WC-type MoP: theory against experiment

Highest zone-center phonon (calculated without LO-TO splitting): calculated: SevenNet-0 (machine-learned potential) 327.8 cm⁻¹; GGA-PBE 398.5 cm⁻¹; N12 440 cm⁻¹; r²SCAN 409.3 cm⁻¹; SevenNet-l3i5 (machine-learned potential) 370.3 cm⁻¹; HISS 436.6 cm⁻¹; vdW-DF-cx 411.4 cm⁻¹; PET-MAD-S 1.6 (machine-learned potential) 369.3 cm⁻¹; revPBE 394.4 cm⁻¹; HSE 422.5 cm⁻¹; HSE03 419.4 cm⁻¹; optB88-vdW 391.7 cm⁻¹; DFT-LDA 416.7 cm⁻¹; GGA-PBEsol 411.5 cm⁻¹ | experiment: 409 cm⁻¹ (single crystal, Raman at room temperature)
Band gap: calculated: r²SCAN+D4 0.00 eV; GGA-PBEsol 0.00 eV; r²SCAN 0.00 eV; GW (G0W0@PBE) 0.00 eV; HSE 0.00 eV; mBEEF 0.00 eV; LDA (VWN) 0.00 eV; DFT-LDA 0.00 eV; vdW-DF-C09 0.00 eV; BLYP 0.00 eV; SCAN 0.00 eV; rVV10 0.00 eV; mTASK 0.00 eV; GW (G0W0@PBEsol) 0.00 eV | experiment: 0 eV (a metal, no gap)
Density: calculated: r²SCAN+rVV10 7.35 g/cm³; DFT-LDA 7.529 g/cm³; r²SCAN 7.31 g/cm³; GGA-PBEsol 7.451 g/cm³; r²SCAN+D4 7.37 g/cm³; GGA-PBE 7.25 g/cm³ | experiment: 7.34 g/cm³
Volume: calculated: BLYP 15.33 Å³/atom; PBEsol+SOC 14.13 Å³/atom; r²SCAN 14.42 Å³/atom; GGA-PBE 14.54 Å³/atom; HSE 14.08 Å³/atom; PET-OMat-S (machine-learned potential) 14.49 Å³/atom; TPSS 14.4 Å³/atom; RPBE 14.77 Å³/atom; MS2 14.37 Å³/atom; PW91 14.62 Å³/atom; rSCAN 14.41 Å³/atom; DFT-LDA 13.97 Å³/atom; r²SCAN+rVV10 14.33 Å³/atom; revTPSS 14.23 Å³/atom | experiment: 14.35 Å³/atom (diffraction)
Debye temperature: calculated: PET-OMat-S (machine-learned potential) 596.3 K; PET-OMAD-S (machine-learned potential) 531 K; SevenNet-0 (machine-learned potential) 426.2 K; r²SCAN 605 K; GGA-PBEsol 604 K; GGA-PBE 580.9 K | experiment: 573 K (hexagonal WC-type, single crystal, calorimetric, specific heat)
Bulk modulus: calculated: PET-MAD-S 1.6 (machine-learned potential) 196.2 GPa; r²SCAN+D4 236 GPa; PET-OMat-S (machine-learned potential) 208.7 GPa; r²SCAN 230 GPa; optB88-vdW 208.7 GPa; GGA-PBE 219.3 GPa; MACE-MPA-0 (machine-learned potential) 243.4 GPa; PET-OMAD-S (machine-learned potential) 218 GPa; SevenNet-0 (machine-learned potential) 233.7 GPa; GGA-PBEsol 237.9 GPa | experiment: 213 GPa (WC-type hexagonal, powder, 300 K, high-pressure synchrotron XRD)